First-principles data

RuNiCu in #44, uniaxial [010] strain of +0.8% by optB88-vdW → mean atomic volume 12.5 Å³ per atom
Eu$_{2}$In$_{6}$Cd in #164 by GGA-PBEsol → crystal density 7.928 g/cm³, ⟨d$_{NN}$⟩ 3.005 angstrom, unit-cell parameter a 6.463 angstrom, lattice constant c 6.399 angstrom, mean distance d$_{avg}$ of the 18 nearest atoms from the Eu site 3.694 angstrom
Sr6AlInO2 in Fm-3m, +1.5% biaxial strain in the (001) plane by GGA-PBEsol → D(E) averaged from about 0.2 eV below to about 0.2 eV above E$_{F}$ 0.939 states/eV per atom, E$_{strained}$ − E$_{unstrained}$ 1.234 meV per atom, average in-plane normal stress (+ tensile, − compressive) 0.616 GPa
FeNi2Sb in Fm-3m by GGA-PBEsol (remark: not the ground state; without LO-TO splitting) → top zone-centre optical mode 200 1/cm
C$_{4}$H$_{4}$N$_{6}$S$_{2}$ in #15, P = 4 GPa by rVV10 → mean atomic volume 9.8 Å³ per atom; vs lab value: C4H4N6S2 (C2/c) at ambient pressure: volume = 11.82 Å³/atom (293 K, diffraction)
Hf$_{3}$PtSe$_{7}$Te in #156 by optB88-vdW (remark: doubtful: so small a gap may close between the k-points) → theoretical band gap 0.04 eV
MnFeCo$_{6}$ in #65 by r²SCAN → D(E) averaged from about 0.4 eV below to about 0.4 eV above E$_{F}$ 0.752 states/eV per atom, spin polarization ratio near the Fermi energy -64.62 %, maximum local spin moment 3.567 μB
α-Ta2C in P-3m1, -4.5% biaxial strain in the (10-10) plane, other dimensions held by GGA-PBEsol (remark: doubtful) → avg. Fermi velocity v$_{F}$ 3.971 10⁵ m/s
magnesium telluride (MgTe) in #136, uniaxial [100] strain of -0.5% by RS-DDH → theoretical min. direct gap 3.578 eV, median photon energy of the optical transitions 6.175 eV; vs lab value: unstrained MgTe (F-43m): band gap = 3.6 eV
PbMnWO$_{6}$ in #149 by LAK → magnetic moment 0.33 μB/atom
H4Hg2N2BrCl in Pmm2, -1.2% biaxial strain in the (001) plane by LAK → theoretical band gap 2.73 eV
AgCu$_{2}$GaS$_{4}$ in #31, uniaxial [001] strain of -3% by PBEsol+SOC → D(E) averaged from about 0.4 eV below to about 0.4 eV above E$_{F}$ 0.681 states/eV per atom
NbVNi$_{8}$ in #47 by GGA-PBEsol → theoretical band gap 0.00 eV
Ag$_{2}$SiSe$_{3}$ in #9 by B1WC → theoretical band gap 1.97 eV
Sr3PbSn2O9 in P-3m1 by MS-PBEl → mean atomic volume 14.4 Å³ per atom
SnReS$_{3}$Se in #12 by LDA → D(E) averaged from about 0.4 eV below to about 0.4 eV above E$_{F}$ 0.281 states/eV per atom